AlB2-type TaB2 (P6/mmm) was studied in PET-OMat-S (machine-learned potential), where its volume per atom equals 9.2 Å³ per atom. Measurements on it find a volume of 8.90 Å³/atom (diffraction).
Within GGA-PBE, Sn3GeTe3Se (R3m) (-2% biaxial strain in the (0001) plane) is found to have a volume per atom of 31.2 Å³ per atom.
KSbO$_3$ (Pnma) (-2.4% biaxial strain in the (100) plane) was studied in GGA-PBEsol, where its volume per atom equals 12.2 Å³ per atom. When unstrained KSbO3 (R-3) is measured, the volume is 15.11 Å³/atom (diffraction).
K$_3$PCl$_6$ (Fm$\bar{3}$m) was studied in PET-OMat-S+D3(BJ) (machine-learned potential), where its volume per atom equals 29.6 Å³ per atom.
Within GGA-PBE, chalcopyrite CuInSe$_2$ is found to have a volume per atom of 25.4 Å³ per atom. Measurements on it find a volume of 24.24 Å³/atom (diffraction).
B2 NiMn (Pm-3m) (-1.5% uniaxial strain along [111]) was studied in LDA, where its volume per atom equals 11.3 Å³ per atom. Measurements on unstrained NiMn (Pm-3m) find a volume of 13.23 Å³/atom (diffraction).
Within GGA-PBE, TaNbP2O10 (Pm) is found to have a volume per atom of 13.6 Å³ per atom.
Within PBE+U, CsBeNiF$_6$ (Imma) is found to have a volume per atom of 13.3 Å³ per atom.
Ru$_5$Ir (P$\bar{6}$m2) was studied in MACE-MPA-0 (machine-learned potential), where its volume per atom equals 13.9 Å³ per atom.
ordered Mg$_{0.75}$Zn$_{0.25}$O (Pm$\bar{3}$m) was studied in PET-OMat-S (machine-learned potential), where its volume per atom equals 9.8 Å³ per atom.
Within GGA-PBEsol, Sr$_5$Bi$_3$ (P6$_3$/mcm) (+1.5% uniaxial strain along [1-100]) is found to have a volume per atom of 37.6 Å³ per atom.
Within PET-MAD-S 1.6 (machine-learned potential), MgZn3O4 (P3m1) (-3% uniaxial strain along [0001]) is found to have a volume per atom of 11.7 Å³ per atom.